Ni₃Au₂Zn₄ (C2/m) / DFT-r2SCAN / unscreened plasma frequency: 5.51 eV / rms band velocity at the Fermi level: 6.13 ×10⁵ m/s / resistivity–mean free path product (ρλ): 10.5 ×10⁻¹⁶ Ω m² / ωp,min: 4.76 eV / ωp,max: 6.18 eV / figure of merit ρλ along the optimal transport axis: 8.97 ×10⁻¹⁶ Ω m²
C₈H₁₄CaCl₂N₆O₄ (P1̄) / r2SCAN+rVV10 shifted to the HSE06 gap / refractive index n for 589 nm light polarised at 40° to the c axis: 1.53 / refractive index n for 589 nm light polarised at 59° to the c axis: 1.79 / real part of the refractive index at 589 nm with the electric field 24° off the a axis: 1.83
Fr₂KBr₃ (P3̄m1) / r2SCAN+rVV10 / Vzz at the Fr nucleus: -10.4 ×10²¹ V/m² / EFG asymmetry parameter η at the Fr site: 0.00 / Vzz at the K nucleus: 0.90 ×10²¹ V/m² / EFG asymmetry parameter η at the K site: 0.00 / magnitude of CQ(K): 1.31 MHz / highest nuclear quadrupole resonance frequency of potassium: 0.657 MHz
RbSb2F7 (P21/c) / r2SCAN+rVV10 / V/N: 17.0 Å3/atom; vs experiment: volume = 18.00 Å³/atom (diffraction)
Rb₂Yb₂SbAs (P4mm) / r2SCAN+rVV10 / magnitude of CQ(As): 23.4 MHz / highest nuclear quadrupole resonance frequency of arsenic: 11.7 MHz
CrPd₆Au₃ (P2₁/m) / DFT-r2SCAN / net magnetization: 0.00 μB per atom
Zr₆AuBi₂ (P6̄2m) / DFT-r2SCAN / heat of formation: -0.46 eV/atom
Ba3Al2As4 (Pnma) / r2SCAN+rVV10 / 11 component of the elastic stiffness tensor in Voigt notation: 72.1 GPa / 12 component of the elastic stiffness tensor in Voigt notation: 24.0 GPa / 13 component of the elastic stiffness tensor in Voigt notation: 29.0 GPa / 22 component of the elastic stiffness tensor in Voigt notation: 72.8 GPa / 23 component of the elastic stiffness tensor in Voigt notation: 25.7 GPa / 33 component of the elastic stiffness tensor in Voigt notation: 83.2 GPa
Sr₂FeO₃ (Immm) / r2SCAN+U / distance to the convex hull: 6 meV per atom / crystallographic density Dx: 5.15 g/cm^3
RbBiMgSe₃ (P2₁/m) / r2SCAN+rVV10 / heat of formation: -1.07 eV/atom
C₃H₄AgN₃ (Pna2₁) / r2SCAN+rVV10 / me* along a: 0.59 m_e / me* along b: 0.96 m_e / electron m* (∥ c): 4.3 m_e
NaTbO2 (I41/amd) / DFT-r2SCAN / average electron effective mass: 0.40 m_e
Ca₂Au₄SnGe₃ (P4̄m2) / DFT-r2SCAN / V/N: 21.4 Å3/atom
BaAg₂AlTe₄ (I4̄2m) / r2SCAN+rVV10 / absorptive part of the interband relative permittivity at 0.5 eV: 12 / absorptive part of the interband relative permittivity at 0.75 eV: 8.6 / absorptive part of the interband relative permittivity at 1 eV: 4.4 / absorptive part of the interband relative permittivity at 1.25 eV: 3.0 / absorptive part of the interband relative permittivity at 1.5 eV: 2.9 / absorptive part of the interband relative permittivity at 2 eV: 2.6
C₁₀H₈MnO₆ (C2/c) / r2SCAN+rVV10 / modulus of elasticity in shear: 6.1 GPa / elastic modulus: 16.2 GPa / lateral contraction ratio ν: 0.32 / crystallographic density Dx: 1.84 g/cm^3 / K: 10.5 GPa / Ranganathan–Ostoja-Starzewski anisotropy index: 5.9
Na₂EuMgSb₂ (Pmc2₁) / r2SCAN+rVV10 / net magnetization: 1.17 μB per atom
IF₃ (Pnma) / r2SCAN+rVV10 / distance to the convex hull: 101 meV per atom / cohesive energy of the solid: 2.48 eV/atom / crystallographic density Dx: 4.67 g/cm^3 / formation energy with SOC: -1.458 eV/atom
La4AgGaO (Cmcm) / DFT-r2SCAN / absorptive part of the interband relative permittivity at 0.5 eV: 45 / absorptive part of the interband relative permittivity at 0.75 eV: 45 / absorptive part of the interband relative permittivity at 1 eV: 36 / absorptive part of the interband relative permittivity at 1.25 eV: 34 / absorptive part of the interband relative permittivity at 1.5 eV: 24 / absorptive part of the interband relative permittivity at 2 eV: 16
SrPb₂CrF₈ (P1̄) / r2SCAN+U / conduction-band density-of-states effective mass: 0.65 m_e / effective density of states in the conduction band at room temperature: 1.3e+19 cm⁻³ / energy distance to the next-lowest conduction band with the same spin orientation: 0.52 eV / exchange splitting between the conduction band minima of the two spin channels: 0.04 eV / mh: 9.3 m_e / valence-band density-of-states effective mass: 7.1 m_e
Dy₂Be₂GeO₇ (P4̄2₁m) / DFT-HSE06 (remark: 4f levels left out) / theoretical minimum direct band gap: 6.34 eV
Ir₂S₃ (R3̄c) / DFT-r2SCAN / minimum iridium–sulfur bond distance d_min: 2.35 Å
SrBi₂B₄O₁₀ (P1̄) / DFT-r2SCAN / theoretical volume deformation potential of the minimum direct band gap: -0.09 eV / K: 52.3 GPa
Ba2GdTaO6 (Fm-3m) / DFT-HSE06 / theoretical minimum direct band gap: 4.88 eV / bandgap calculated with spin–orbit coupling (SOC): 4.73 eV
Tl₂Mg(CO₃)₂ (R3̄) / DFT-r2SCAN / r2SCAN gap without SOC: 2.96 eV